Calculated properties

Within PET-OMat-S (machine-learned potential), MgVP2 in P63/mmc is found to have an E_f of -0.5 eV atom⁻¹.
Within rev-vdW-DF2, a sheet of GeSe (2L, θ = 180°, Ge atop Ge) (remark: doubtful) is found to have an IP of 5.8 eV.
orthorhombic NiPtGe2 in Pmn21 was studied in DFT-PBEsol, where its D(E) averaged from about 0.4 eV below to about 0.4 eV above EF equals 0.312 states/eV per atom.
Within DFT-PBEsol, LiTaS3 in R3c is found to have a density of 5.097 g/cc, a mean nearest-neighbor separation of 2.383 Å, a unit-cell parameter a of 6.226 Å, a length of lattice vector c of 16.54 Å and an average bond length from Ta to its 6 closest atoms of 2.427 Å.
Within PBEsol+D3(BJ), a sheet of CaCl2 (two layers, parallel, Cl over Ca) is found to have an IP of 8.0 eV.
Within DFT-PBEsol, W6ReMo in P2/m (1 + 1 superlattice) is found to have a D(E) averaged from about 0.4 eV below to about 0.4 eV above EF of 0.619 states/eV per atom, a G_Hill of 152.5 GPa and an aggregate Young's modulus Y (VRH) of 395.7 GPa.
Within DFT (LDA), a sheet of InSe (two monolayers in the same orientation, selenium above selenium) is found to have an IP of 5.8 eV.
Within PET-OMat-S (machine-learned potential), tetragonal Ni3Co3Ru2 in P-4m2 is found to have a second-order elastic constant C44 of 135.3 GPa and an ω_max(Γ) of the simulation cell of 235.7 cm^-1.
orthorhombic AlGaIn2As4 in Pmm2 was studied in PBE+D3, where its orientationally averaged effective hole mass (harmonic average) equals 0.078 m0.
orthorhombic PtMnSe2 in Pmma was studied in DFT-r2SCAN (remark: doubtful: it includes the strain energy of another functional's geometry), where its E_f equals -0.3 eV atom⁻¹.
Within DFT-PBEsol, rhombohedral InBNSb in R3m is found to have a D(E) averaged from about 0.4 eV below to about 0.4 eV above EF of 0.129 states/eV per atom.
trigonal PdBrCl in P3m1 (superlattice with 3/3 periodicity) was studied in rev-vdW-DF2, where its cell volume per atom equals 22 Å³ per atom.
Within r2SCAN+D4, rhombohedral AgLi in R-3m (superlattice with 1/1 periodicity) is found to have a c-axis resistivity scaling figure of merit (ρ0λ) of 10.85 10⁻¹⁶ Ω m².
orthorhombic HfWO4 in Cmmm was studied in DFT-r2SCAN (remark: doubtful: it includes the strain energy of another functional's geometry), where its E_f equals -2.7 eV atom⁻¹.
Within rev-vdW-DF2, a sheet of MoSe2 is found to have an IP of 5.5 eV.
Within MACE-MPA-0 (machine-learned potential), InGaAl2N4 in Pm (1 + 1 superlattice) is found to have a cell volume per atom of 12 Å³ per atom.
Within DFT-PBEsol, rhombohedral NiPtCoFe in R3m is found to have a net spin moment of 1.3 μB per atom. Measurements on Fe0.25Co0.25Ni0.25Pt0.25 (alloy, Fm-3m) find a saturation moment per atom of 1.456 μB (50 K, isothermal magnetization curve).
Within optB88-vdW, TaMoS4 in Cm is found to have a D(E) averaged from about 0.4 eV below to about 0.4 eV above EF of 0.493 states/eV per atom.
Within PBE+D3(BJ), a sheet of SnS2 is found to have an E_f of -0.5 eV atom⁻¹.
Within PBE+D3(BJ), a sheet of PtSSe is found to have a computed minimum vertical band gap of 1.641 eV.
Within DFT-PBE, trigonal Mg3O2S in P-3m1 (remark: doubtful: it includes the strain energy of another functional's geometry) is found to have an E_f of -2.1 eV atom⁻¹.
monoclinic BiSb in P2/m (superlattice with 3/3 periodicity) was studied in DFT-r2SCAN (remark: doubtful: differences from other cells or methods may come from unequal k-meshes, smearings or other settings), where its D(E) averaged from about 0.4 eV below to about 0.4 eV above EF equals 0.157 states/eV per atom.
Within DFT-r2SCAN, a sheet of WSTe (two layers, turned 180°, S over W) (remark: doubtful) is found to have an IP of 3.1 eV.
A sheet of GaInS2 (parallel-stacked bilayer, S on top of In) was studied in HSE06@PBE, where its computed bandgap energy equals 2.2 eV.